DFT results

Calculations on Sn₅S₄Te [R-3m] with HISS yield an average volume per atom of 25.7 Å^3/atom.
Calculations on CdSc₃N (cadmium scandium nitride) [Pm-3m] with r2SCAN yield an average volume per atom of 17.7 Å^3/atom.
With r2SCAN+D4, we obtain for SrGa₂O₄ (strontium gallate) [Fd-3m] an average volume per atom of 12.5 Å^3/atom. When SrGa2O4 (P21/c) is measured, the volume is 14.42 Å³/atom (diffraction).
Calculations on B3 beryllium sulfide (+2% uniaxial strain along [110]) with r2SCAN+D3(BJ) yield an average volume per atom of 14.5 Å^3/atom.
Calculations on GaAl3P3Sb [Pmm2] with PET-OMAD-S (machine-learned potential) yield an average volume per atom of 22.3 Å^3/atom.
With r2SCAN, we obtain for In2Al3As5 [I-4m2] (at 1 GPa) an average volume per atom of 24.6 Å^3/atom.
With SevenNet-l3i5 (machine-learned potential), we obtain for YAuOS [R-3m] an average volume per atom of 17.9 Å^3/atom.
Calculations on Sn₇Si (tin silicide) [R3m] (-0.75% biaxial strain in the (11-20) plane) with PET-OMAD-S (machine-learned potential) yield an average volume per atom of 32.5 Å^3/atom.
With r2SCAN+SOC, we obtain for CuAsS [P-3m1] (-0.8% biaxial strain in the (10-10) plane) an average volume per atom of 19.1 Å^3/atom. In experiments on unstrained CuAsS (Pnma), the volume is 19.35 Å³/atom (298 K, diffraction).
Calculations on intermetallic TaRhCu₂ [I4/mmm] with PBEsol yield an average volume per atom of 13.4 Å^3/atom.
Calculations on intermetallic Ni₂Ag₃ [R-3m] with EAM (force field) yield an average volume per atom of 15.1 Å^3/atom.
Calculations on MgTlAsCl6 [P312] with PET-OMat-S (machine-learned potential) yield an average volume per atom of 30.0 Å^3/atom.